Simulation summary

With r²SCAN+U, we obtain for Ni7 O21 Sr9 [P1] a V/N of 12.6 Å3/atom.
With r2SCAN, we obtain for In3 K3 O8 Pd1 [R-3m] an energy offset between the first and second valence bands of 0.00 eV.
With r2SCAN, we obtain for Ti2NbBi [P4/mmm] a Nb NQCC (absolute value) of 101 MHz, a highest NQR transition frequency for Nb of 16.9 MHz, a Bi-site V_zz of -5.31 ×10²¹ V/m², an EFG asymmetry parameter η at the Bi site of 0.00, a Bi NQCC (absolute value) of 54.2 MHz and a highest NQR transition frequency for Bi of 9.03 MHz.
Calculations on C4H5N9Zn [P21/c] with r²SCAN+rVV10 yield a V/N of 10.8 Å3/atom. In experiments on it, the volume is 11.71 Å³/atom (296 K, diffraction).
Calculations on Li1 Pa1 Se4 Tl2 [P2/m] with HSE06 yield a calculated E_gap of 1.43 eV.
With r2SCAN, we obtain for Ru2 Sn3 Sr1 [Cmcm] a Bader partial charge averaged over Sr sites of 1.35 e, a Bader partial charge averaged over Ru sites of -0.77 e and a Bader partial charge averaged over Sn sites of 0.06 e.
With r2SCAN, we obtain for Rh3 Ru3 Ta2 [Pmmm] a reflectance dip wavelength of 680 nm and a reflectivity at the dip of 55 %.
With r2SCAN, we obtain for Ba3Ca2Mg3 [Immm] a calculated E_gap of 0.00 eV.